Computed values

Formula & Space group & Case & observed & Theory & Theoretical Eg^dir [eV] \\
\hline
Y2TaNbO8 & C2 & uniaxially strained by +1.5% along [010] & - & RPBE & 4.015 \\
Cd4S2SeTe & Cm & - & - & vdW-DF-cx & 0.332 \\
InAlO3 & R3c & - & - & DFT-PBEsol & 2.213 \\
Ga7BAs8 & Pm & - & - & DFT (LDA) & 0.333 \\
cubic lead(II) zirconate & - & - & - & DFT-HSE06 & 3.469 \\
Hf2N2Se & P-3m1 & - & - & DFT (LDA) & 1.715 \\
Sn3S5Se & P3m1 & ε_biax = -2.25% in the (0001) plane, all other strains zero & - & PBE+D3(BJ) & 1.193 \\
B2NP & P3m1 & - & - & HSEsol & 1.900 \\
Li2La2Ti3O10 & I4/mmm & - & band gap = 3.64 eV (powder) & DFT-PBEsol & 2.231 \\
sodium metaniobate (NaNbO3) & R3m & ε_biax = +2.4% in the (0001) plane & unstrained NaNbO3 (Pbcm): smallest direct gap = 4.45 eV (295 K, spectroscopic ellipsometry) & GW (G₀W₀@PBEsol) & 5.042 \\
15R-ZnS & R3m & - & ZnS (sphalerite, F-43m): band gap = 3.67 eV & DFT-PBEsol & 2.115 \\
Sn2GeSeTe2 & P3m1 & ε_biax = +1% in the (0001) plane & - & DFT-PBEsol & 0.207 \\
alpha-germanium(II) sulfide & - & ε_biax = +3% in the (100) plane, all other strains zero & unstrained GeS (Pnma): smallest direct gap = 1.6 eV (single crystal, room-temperature absorption) & GW (G₀W₀@PBE) & 2.022 \\
AuBr & P42/ncm & +1.6% biaxial strain in the (001) plane & - & PBE0@PBE & 3.239 \\
MgCdPb2O4 & P4mm & - & - & DFT-HSE06 & 2.662 \\
ScIn2BN4 & P3m1 & - & - & DFT-HSE06 & 1.655 \\
SrPbSn2O6 & P4/mmm & - & - & HSE03 & 3.277 \\
MgZn4S4Se & R3m & +4.5% uniaxial strain along [0001], other dimensions held & - & DFT-PBEsol & 1.000 \\
silicon(IV) oxide (SiO2) & C2 & -3% axial strain along [010] at fixed cross-section & unstrained SiO2 (P42/mnm): optical gap = 8.75 eV (single crystal, 290 K, optical absorption threshold) & PBE0 & 8.394 \\
lutetium orthoniobate (LuNbO4) & P2/c & ε_biax = -0.75% in the (001) plane & - & DFT-r2SCAN & 4.056 \\
CaTiO3 & Pm-3m & on the lattice of PbTiO3 & unstrained CaTiO3 (orthorhombic perovskite, Pnma): smallest direct gap = 3.5 eV (Gamma-Gamma, approximate) & HSEsol & 3.646 \\
BaCaHf2O6 & Pmm2 & - & - & HSE06@PBE & 5.618 \\
Pb3Zr2TiO9 & Amm2 & at a pressure of 2 GPa & - & PBE0 & 4.741 \\
H2ZnSO5 & P-1 & -3.6% biaxial strain in the (100) plane, other dimensions held & - & HSE06@PBE & 7.009 \\